Computed values

- Cu4Zn3 (Immm), at 7.5 GPa: DFT (PBEsol) volume 11.6 A^3/atom
- Mo2Co3Al (Cmmm), at 4 GPa: vdW-DF2 volume 13.1 A^3/atom
- W4VB6 (Cmmm): DFT (r2SCAN) volume 9.7 A^3/atom
- Sc3Zn4Si2 (P-62m): r2SCAN+SOC volume 16.4 A^3/atom
- BaFePtO6 (P-31c), no spin: r2SCAN-L volume 14.2 A^3/atom
- SrCaIrGaO6 (Cm), -1% uniaxial strain along [001]: DFT (PBEsol) volume 11.6 A^3/atom
- MoMnRuZn (F-43m): MACE-MPA-0 (machine-learned potential) volume 14.0 A^3/atom
- O3-lithium chromite, no spin: DFT (PBEsol) volume 7.8 A^3/atom; vs observed: LiCrO2 (R-3m): volume 8.76 Å³/atom (diffraction)